{"formula": "CaB3N", "sg": "P4/mbm", "xc": "DFT-r2SCAN", "theoretical band gap [eV]": 0.00}
{"formula": "RbAgMgSnO4", "sg": "P21/c, monoclinic", "case": "(100) surface plane", "xc": "DFT-r2SCAN", "work function [eV]": 1.52}
{"formula": "CsKLi4Se2S", "sg": "P4/nmm, tetragonal", "xc": "HSEsol", "formation energy [eV per atom]": -1.35}
{"formula": "RuCuGe2", "sg": "Pmn21, orthorhombic", "xc": "DFT-r2SCAN", "bulk modulus [GPa]": 148}
{"formula": "Ca3Sn2Se2S3", "sg": "I4/mmm, tetragonal", "xc": "DFT-HSE06", "theoretical band gap [eV]": 0.21}
{"formula": "SrCa2Cd2As2Se2", "sg": "R-3m, rhombohedral", "xc": "DFT-r2SCAN", "density [g/cm³]": 4.94, "energy above competing phases [meV/atom]": 19, "cohesive energy [eV/atom]": 3.55}
{"formula": "cesium platinum iodide", "sg": "Fm-3m, cubic", "xc": "DD-r²SCANH with spin-orbit coupling", "theoretical band gap [eV]": 1.78, "experiment": "optical gap = 1.3 eV (powder, UV-vis-NIR with integrating sphere)"}
{"formula": "LiSr3AlSb2Se2", "sg": "P2/m, monoclinic", "case": "(10-2) surface plane", "xc": "r²SCAN+rVV10", "surface energy [J/m²]": 0.61}